Computed values

Calculations on KV3O5 [P21] with r2SCAN+U yield a largest atom-resolved magnetic moment of 1.50 μ_B, a saturation magnetisation μ_0M_s of 0.00 T and an energy change from FM to the most stable non-FM ordering of -31 meV per magnetic atom.

With r2SCAN, we obtain for LiCo3Ge2 [P6/mmm, no. 191] a largest atom-resolved magnetic moment of 1.29 μ_B, a saturation magnetisation μ_0M_s of 0.00 T, a spin polarization ratio at the Fermi energy (absolute value) of 0.0 % and an energy change from FM to the most stable non-FM ordering of -20 meV per magnetic atom.

Measurements on BaNi2V2O8 (R-3) find an ordered moment of 1.55 μB (for Ni, 8 K, neutron powder diffraction). Calculations on BaNi2V2O8 [R-3] with r2SCAN yield a largest atom-resolved magnetic moment of 1.60 μ_B, a saturation magnetisation μ_0M_s of 0.00 T and an energy change from FM to the most stable non-FM ordering of -45 meV per magnetic atom.

With r2SCANh, we obtain for NiTa3S6 [P6322, no. 182] a largest atom-resolved magnetic moment of 1.39 μ_B, a saturation magnetisation μ_0M_s of 0.09 T and an energy change from FM to the most stable non-FM ordering of 18 meV per magnetic atom.